First-principles data

trigonal Hg3 Pb3 S2 Te4 (P3m1, #156) / DFT-LDA (remark: doubtful: it includes the strain energy of another functional's geometry) / E<sub>form</sub>: -0.14 eV atom⁻¹
tetragonal K<sub>2</sub>LiScBr<sub>6</sub> (potassium lithium scandium bromide) (I4/m, #87), +1.5% (001) biaxial strain / r²SCAN+rVV10 / theoretical bandgap energy: 3.52 eV
triclinic Pd<sub>2</sub>Cu<sub>13</sub> intermetallic (P-1, #2) / BEEF-vdW (remark: doubtful: it includes the strain energy of another functional's geometry) / E<sub>form</sub>: -0.02 eV atom⁻¹
hexagonal MoS<sub>2</sub> (molybdenum sulfide) (P-6m2, #187), under 2 GPa / r²SCAN+rVV10 / reciprocal of the direction-averaged inverse hole effective mass: 0.736 m_0 / median photon energy hν for optical transitions: 4.206 eV [experiment: MoS2 (2H, P63/mmc) at ambient pressure: hole mass = 0.8 m_e (in the basal plane, 20 K, ARPES)]